K2BaMnV2O8 [P-3m1], +2% biaxial strain in the (11-20) plane, other dimensions held | HSE06 hybrid DFT | largest spin moment on one atom 4.565 μB
austenite (Fe), -1.5% axial strain in the [110] direction | r2SCAN meta-GGA | density 7.575 g/cm³ | mean distance to the nearest neighbour 2.446 Å | longest distance from Fe to its first shell of neighbours 2.644 Å | mean transverse strain 1.430 %; vs observed: unstrained Fe (γ, fcc, Fm-3m): density 7.65 g/cm³ (high-temperature phase)
Zr3Pb3C4Ge2 [Pmm2] | DFT (PBEsol) | density of states within about 0.4 eV of the Fermi level 0.465 states/eV per atom
IrPtGe2Si2 [R-3m], (0001) in-plane biaxial strain of +1.2% | r2SCAN meta-GGA | lattice constant a 4.164 Å | lattice constant c 20.07 Å | density 9.733 g/cm³ | mean distance to the nearest neighbour 2.518 Å | shortest distance from Ge to its first shell of neighbours 2.535 Å | longest distance from Ge to its first shell of neighbours 2.540 Å
HfTi2C2 [P3m1] | r2SCAN meta-GGA | lattice constant a 3.147 Å | lattice constant c 15.54 Å | density 7.428 g/cm³ | mean distance to the nearest neighbour 2.141 Å | shortest distance from Hf to its first shell of neighbours 2.180 Å | longest distance from Hf to its first shell of neighbours 2.314 Å
NiSnN2 [I-42d] | MACE-MPA-0 (machine-learned potential) | lowest optical phonon at the zone centre (negative if imaginary) 81.21 cm⁻¹
GeMg4O5 [I4/mmm], at p = 15 GPa | r2SCAN meta-GGA | lattice constant a 2.984 Å | lattice constant c 21.12 Å | density 4.412 g/cm³ | mean distance to the nearest neighbour 2.035 Å | shortest distance from Mg to its first shell of neighbours 2.004 Å | longest distance from Mg to its first shell of neighbours 2.219 Å
NbWSi2C4 [P3m1] | DFT (PBEsol) | volume 12 Å³/atom
Rh2Ni4In7Sn [Pm] | r2SCAN meta-GGA | volume 19 Å³/atom
MAX-phase Cr2AlC | SevenNet-0 (machine-learned potential) | elastic constant C44 51.45 GPa | Poisson's ratio (Hill average) 0.380 | longitudinal speed of sound in a polycrystal 6.728 km/s | transverse speed of sound in a polycrystal 2.956 km/s | elastic Debye temperature 444.8 K; vs observed: Poisson's ratio 0.2, longitudinal speed of sound 7550 m/s (211 MAX phase), transverse speed of sound 4770 m/s, or 4.77 km/s (211 MAX phase), Debye temperature 644 K (polycrystal, from elastic constants, ultrasonic speeds of sound)
MgAl2HfO6 [P-3m1] | HSE06+D3(BJ) | computed band gap 3.3 eV
UCoAl [P-62m], (0001) in-plane biaxial strain of +1.5% | DFT (PBEsol) | lattice constant a 6.538 Å | lattice constant c 3.928 Å | density 11.10 g/cm³ | mean distance to the nearest neighbour 2.601 Å | shortest distance from Al to its first shell of neighbours 2.496 Å | longest distance from Al to its first shell of neighbours 3.107 Å; vs observed: unstrained UCoAl (Fe2P type, P-62m): a = 6.677 Å
InCuFe2S4 [I-42m], +0.75% biaxial strain in the (001) plane | SevenNet-0 (machine-learned potential) | volume 21 Å³/atom
Nb4B2PtSe [P-6m2] | r2SCAN meta-GGA | density 9.238 g/cm³ | mean distance to the nearest neighbour 2.381 Å | lattice constant a 3.310 Å | lattice constant c 12.64 Å | mean distance from the Pt site to its 12 nearest neighbours 3.040 Å
ScZn4As2 [P4_2/mnm] | MACE-MPA-0 (machine-learned potential) (remark: without LO-TO splitting) | highest zone-center phonon frequency 174 cm-1
MgLa2Zn3Al4 [P-4m2] | r2SCAN+SOC | formation energy -0.4 eV/atom
RuPtAgAl [F-43m] | r2SCAN meta-GGA (remark: doubtful) | lowest optical phonon at the zone centre (negative if imaginary) 100.3 cm⁻¹
InCrO2 [C2/m] | HSE06 hybrid DFT | net magnetic moment 0.0 μB/atom
CrCo3 [Pmmm] | MACE-MPA-0 (machine-learned potential) | lowest optical phonon at the zone centre (negative if imaginary) 134.4 cm⁻¹
Rb2CsNbO4 [I-42m], +1.5% shear strain between [001] and [100] | r2SCAN meta-GGA | mean electron effective mass 0.53 m_e
La3GeS2 [C2/c] | r2SCAN meta-GGA | volume 27 Å³/atom
Ti4PdCu [P4/mmm] | revTPSS | density of states within about 0.2 eV of the Fermi level 0.571 states/eV per atom
wurtzite InN [P63mc], +3% shear strain between [11-20] and [1-100] | PBE0 | computed smallest direct gap 1.308 eV | energy relative to the unstrained cell 2.700 meV/atom | shear stress 1.883 GPa; vs observed: unstrained InN (wurtzite, P63mc): band gap 0.69 eV (0 K)
KLuS2 [P6_3/mmc] | r2SCAN meta-GGA | elastic Debye temperature 300.4 K
MnAgIn2Te4 [I-42m], (001) in-plane biaxial strain of -3% | DFT (PBEsol) | strain normal to the (001) plane 4.461 %
Ta3FeCo7Sn [R3m], at p = 12 GPa | r2SCAN meta-GGA | net magnetic moment 0.5 μB/atom
CoCu3C6N6 [P-31m], using the CoAg3C6N6 cell parameters | r2SCAN meta-GGA (remark: doubtful: two programs disagree under PBEsol) | hole mass (harmonic mean over directions) 2.065 m_e
CoPdPt [Imm2] | EAM (force field) | lowest optical phonon at the zone centre (negative if imaginary) 110.0 cm⁻¹
K2GeBr6 [I4/m] | DFT-LDA | mean electron effective mass 0.40 m_e
Ba3SrAu2O [Cmmm] | DFT (PBEsol) | density of states within about 0.4 eV of the Fermi level 0.711 states/eV per atom
Zr3Co8In [P3m1], without spin polarization | DFT (PBEsol) | volume 13 Å³/atom
Cu2GaMnSe4 [Aem2] | DFT (PBEsol) (remark: not the ground state) | volume 21 Å³/atom